First-principles data

Compound, Space group, System, Method, Remark, Cell volume per atom [Å3/atom], observed
HfSSe, P3m1, -, PET-OMAD-S+D3(BJ) (machine-learned potential), -, 21.4, -
Sr2ZrFeO6, Fm-3m, -, DFT (PBE), -, 12.5, -
GaAl2P3, P3m1, -2.4% biaxial strain in the (0001) plane, r2SCAN meta-GGA, -, 19.7, -
L12 ScGa3, -, -, vdW-DF-cx, -, 17.1, volume = 17.17 Å³/atom (diffraction)
Rb2MnF6, Fm-3m, +1.6% biaxial strain in the (111) plane, AM05, -, 18.1, unstrained Rb2MnF6 (Fm-3m): volume = 16.64 Å³/atom (diffraction)
In3GaSe4, P3m1, +2% (10-10) biaxial strain, PBE+D3(BJ), -, 28.9, -
delafossite AgCrO2, R-3m, -, DFT (PBE), not the ground state, 12.3, volume = 11.90 Å³/atom (diffraction)
LiNbO3-type ZnGeO3, R3c, +2% biaxial strain in the (10-10) plane, rigid-ion Morse (force field), -, 9.7, -